formula; space group; system; functional; remark; theoretical band gap [eV]; observed
In2Ga2PAs3; Pm; -; HSE06@PBE; -; 0.81; -
HfZrSe2Te2; -; free-standing 2D crystal, +2% uniaxial strain along the shortest lattice vector; GGA-PBE; -; 0.00; -
MgCdSSe; Pmm2; -; LDA; -; 1.44; -
In2TeS; P2/m; -; HSE06@PBE; -; 0.78; -
LaPbAlTiO6; P4_2/mmc; biaxially strained by -1% in the (001) plane; PBEsol+U; -; 2.34; -
β-bismuth monoiodide; -; biaxially strained by +0.5% in the (100) plane; HSE06@PBE; -; 1.06; unstrained BiI (C2/m): band gap = 0.09 eV (ARPES)
Sb2Se2Te; R-3m; biaxially strained by +1% in the (0001) plane; PBE+D3(BJ); doubtful: the gap is so narrow that the bands may be crossed or inverted; 0.11; -
Ga3AlN4; Cm; -2.4% uniaxial strain parallel to [001]; GLLB-SC; -; 3.88; Al0.25Ga0.75N (alloy): optical gap = 4.2 eV (film, nanostructure, 10 K, approximate absorption edge, waveguide layer in GaN quantum dot heterostructure, photoluminescence excitation)